## Fe9O10 (space group P-1), neutral O vacancy (site 4 of 5), 38-atom cell
r2SCAN+rVV10 results
remark: not the ground state
DOS within ~0.4 eV of E_F: 0.268 states/eV per atom
degree of spin polarisation around E_F: -99.08 %
net spin magnetization integrated over the cell: 74 μB
maximum local spin moment: 3.787 μB

## YHBrI (space group P-3m1), sheet, 1 layer
rVV10 results
formation energy from the elements: -1.6 eV atom⁻¹

## Ti3Ta2Ge3 (space group P63/mcm), Ti_{Ge}^{0}, 32-atom cell
r²SCAN results
mean radial shift ⟨Δr⟩ of the defect's first neighbours (negative if inward): 0.020 Å
displacement d_max of the most displaced host atom: 0.180 Å

## TiAlCoCu2 (space group Cmcm)
MACE-MPA-0 (machine-learned potential) results
formation energy from the elements: -0.4 eV atom⁻¹

## ordered W0.5Mo0.5SSe (space group P-6m2)
PBE0 results
calculated width of the largest electronic gap close to E_F: 1.317 eV
calculated energy gap between occupied and unoccupied states: 1.317 eV
expt.: W0.5Mo0.5SSe (alloy, P63/mmc): optical gap = 1.74 eV (nanostructure, UV-Vis absorbance)

## Sr2PdIn2Sn4 (space group I4/mmm), neutral Pd interstitial, 36-atom cell
HSEsol results
DOS within ~0.4 eV of E_F: 0.412 states/eV per atom

## ordered K0.5Na0.5CuTe (space group P-3m1), (11-20) face, 6.6 Å film
HSE06 results
calculated bandgap energy: 2.4 eV

## Mg6ZnIn2 (space group P-62m), Cd substituting for Mg (12-fold site), 1 in 18
PBEsol results
substitution energy: 0.1 eV

## NaSeAsS (space group Cc), Rb_{Na}, 1 in 8
r²SCAN results
substitution energy: 0.2 eV

## Hf2AlN MAX phase (space group P63/mmc)
PBEsol results
B_0: 164 GPa

## MnNi3 (space group P63/mmc), (0001) face, 8.1 Å film
HISS results
remark: doubtful: it includes the strain energy of another functional's geometry
surface energy per unit area: 1.0 J m⁻²

## ordered Zr0.8Ti0.2N (space group I4/m), (110) face, 5.0 Å film
HSE06 results
remark: doubtful: it includes the strain energy of another functional's geometry
surface energy per unit area: 2.3 J m⁻²

## TiTaNbRu3 (space group P4mm), (110) face, 8.6 Å film
r2SCAN+SOC results
remark: doubtful: it includes the strain energy of another functional's geometry
surface energy per unit area: 2.5 J m⁻²

## InAl5N5P (space group Cm), neutral H interstitial, 36-atom cell, from the pure elements
LDA results
remark: doubtful: it includes the strain energy of another functional's geometry
E_f: 1.5 eV

## Ti2Ga5 (space group P4/mbm)
r2SCAN+SOC results
remark: doubtful: it includes the strain energy of another functional's geometry
formation energy from the elements: -0.4 eV atom⁻¹

## ordered Hf0.4Zr0.6S1.4Se0.6, isolated sheet
HSE06 results
calculated width of the largest electronic gap close to E_F: 1.587 eV
calculated energy gap between occupied and unoccupied states: 1.587 eV